Calculated properties

- rhodochrosite (MnCO3) in R-3c: r²SCAN+D3 (remark: D3 may have made this false) bulk modulus K 114 GPa [experiment: bulk modulus = 114 GPa (rhodochrosite)]
- LaPO4 in P21/c: HSE06, Reuss's bound, as under hydrostatic pressure bulk modulus K 108 GPa [experiment: bulk modulus = 125 GPa (single crystal, high-pressure single-crystal X-ray diffraction)]
- α-BiB3O6 in C2: AM05 (remark: it relaxed far from the starting structure) bulk modulus K 47 GPa [experiment: bulk modulus = 38 GPa (high-pressure powder XRD)]
- β-GaS in P63/mmc: vdW-DF2, Reuss's bound, as under hydrostatic pressure bulk modulus K 24 GPa [experiment: bulk modulus = 37 GPa]
- gillespite I (BaFeSi4O10): optB86b-vdW, Reuss's bound, as under hydrostatic pressure bulk modulus K 81 GPa [experiment: bulk modulus = 62 GPa (gillespite I (tetragonal), single crystal, isothermal, static compression)]
- MgAl2O4 spinel in Fd-3m: PET-MAD, Reuss's bound at 300 K, on a structure that the potential relaxed and DFT didn't bulk modulus K 182 GPa [experiment: bulk modulus = 197.4 GPa (293 K, resonant sphere technique)]
- SmScO3 in Pnma: BLYP bulk modulus K 153 GPa
- c-Hf3N4: revTPSS bulk modulus K 259 GPa [experiment: bulk modulus = 227 GPa (powder, compression measurements)]
- chalcopyrite CuGaS2 in I-42d: vdW-DF2, under hydrostatic pressure bulk modulus K 60 GPa [experiment: bulk modulus = 96 GPa (gallite, isothermal, static compression)]
- dwornikite (NiSO4·H2O): r²SCAN+D3 bulk modulus K 72 GPa [experiment: bulk modulus = 60 GPa (monoclinic kieserite type (alpha), high-pressure crystallography)]
- 2H-MoSe2: r²SCAN+rVV10, Reuss's bound, as under hydrostatic pressure bulk modulus K 38 GPa [experiment: bulk modulus = 45.7 GPa]
- dhcp La: SCAN bulk modulus K 23 GPa [experiment: bulk modulus = 28.4 GPa (polycrystal, 300 K)]
- B1 RbCl: rVV10 bulk modulus K 19 GPa [experiment: bulk modulus = 16 GPa (NaCl type)]
- rock-salt CaTe in Fm-3m: revPBE+D3 bulk modulus K 42 GPa [experiment: bulk modulus = 41.8 GPa (rocksalt)]
- GdAl2 in Fd-3m: vdW-DF2 bulk modulus K 68 GPa [experiment: bulk modulus = 75.3 GPa]
- hcp Sc in P63/mmc: DFT-PBEsol bulk modulus K 58 GPa [experiment: bulk modulus = 56.6 GPa (α, close-packed hexagonal, 300 K)]
- tellurobismuthite (Bi2Te3): HSEsol, Reuss's bound, as under hydrostatic pressure bulk modulus K 26 GPa [experiment: bulk modulus = 32.5 GPa (alpha, rhombohedral tetradymite)]
- pyrite-type PtSb2 in Pa-3: OFR2 bulk modulus K 120 GPa
- BaZnF4 in Cmc21: HSE06, Reuss's bound, as under hydrostatic pressure bulk modulus K 57 GPa
- eulytine (Bi4Si3O12): revTPSS bulk modulus K 62 GPa
- titanite (CaTiSiO5) in C2/c: vdW-DF2, Reuss's bound, as under hydrostatic pressure bulk modulus K 117 GPa [experiment: bulk modulus = 131.4 GPa (titanite structure, A2/a, isothermal, high-pressure phase, fit to data above 3.6 GPa, K' fixed at 4, high-pressure X-ray diffraction)]
- calcite (CaCO3): r²SCAN, Reuss's bound at 300 K bulk modulus K 76 GPa [experiment: bulk modulus = 76.8 GPa (calcite, isotropic polycrystal average)]
- Cr2AlC MAX phase: r²SCAN+rVV10 bulk modulus K 170 GPa [experiment: bulk modulus = 166 GPa (compression in a diamond-anvil cell)]
- cubic CsPbCl3 in Pm-3m: AM05 bulk modulus K 22 GPa [experiment: bulk modulus = 20.5 GPa (cubic perovskite, 323 K, adiabatic, from single-crystal constants, pulse ultrasonic elastic constants)]
- W in Im-3m: revPBE+D3 bulk modulus K 328 GPa [experiment: bulk modulus = 311 GPa (bcc, single crystal, 300 K, adiabatic)]
- hexagonal close-packed Tc: r²SCANh bulk modulus K 335 GPa [experiment: bulk modulus = 281 GPa (hcp, polycrystal, 298 K)]
- Be2SiO4 in R-3: PET-OMat, Reuss's bound at 300 K, on a structure that the potential relaxed and DFT didn't bulk modulus K 169 GPa [experiment: bulk modulus = 212.8 GPa (phenacite, single crystal, 298 K, adiabatic)]
- tetragonal CsPb2Br5 in I4/mcm: vdW-DF3-opt2, Reuss's bound, as under hydrostatic pressure bulk modulus K 17 GPa [experiment: bulk modulus = 11.5 GPa (tetragonal layered, high-pressure diffraction)]
- clinopyroxene CaMgSi2O6: vdW-DF2 bulk modulus K 103 GPa [experiment: bulk modulus = 113 GPa (diopside)]
- portlandite Ca(OH)2: r²SCAN0, Reuss's bound, as under hydrostatic pressure bulk modulus K 31 GPa [experiment: bulk modulus = 32.2 GPa (single crystal, Brillouin scattering)]
- NaCl-type CsF: DFT-PBE bulk modulus K 21 GPa [experiment: bulk modulus = 23.5 GPa (rock-salt)]
- Ni2Si in Pnma: PBE+D3 bulk modulus K 213 GPa [experiment: bulk modulus = 147 GPa (orthorhombic Pbnm, x-ray diffraction)]